Computed values

formula, space group, case, functional, calculated band gap [eV], expt.
B1 barium sulfide, -, "(001) biaxial strain, ε_∥ = +2%, ε_⊥ = 0", HSE06@PBE, 3.05, unstrained BaS (Fm-3m): band gap = 3.88 eV
perovskite potassium magnesium fluoride, Pm3̄m, -, PBEsol+U, 7.11, -
zinc-blende boron phosphide, -, uniaxial strain ε = -1.2% along [111], DFT (PBE), 1.16, unstrained BP (F-43m): band gap = 2.1 eV (indirect)
thallium(I) iodide, Fm3̄m, -, GW (G₀W₀@PBE), 2.82, "TlI (Cmcm): band gap = 2.87 eV (single crystal, 2 K, polarised reflectance)"
zinc-blende ZnS, F-43m, at 1.5 GPa, DFT (PBEsol), 2.17, "ZnS (β, F-43m) at ambient pressure: band gap = 3.6 eV (0 K)"
CdSb₂O₆, P3̄1m, using the PbSb₂O₆ cell parameters, HSE06@PBE, 2.91, "unstrained CdSb2O6 (P-31m): band gap = 3.48 eV (powder, diffuse reflectance)"
rock-salt barium selenide, Fm3̄m, -, GW (G₀W₀@PBE), 3.09, "band gap = 3.42 eV (NaCl type, single crystal, 2 K, indirect, X conduction band to Γ valence band)"
zinc-blende ZnSe, F-43m, -2% uniaxial strain along [001], DFT (PBEsol), 1.19, unstrained ZnSe (F-43m): band gap = 2.58 eV (298 K)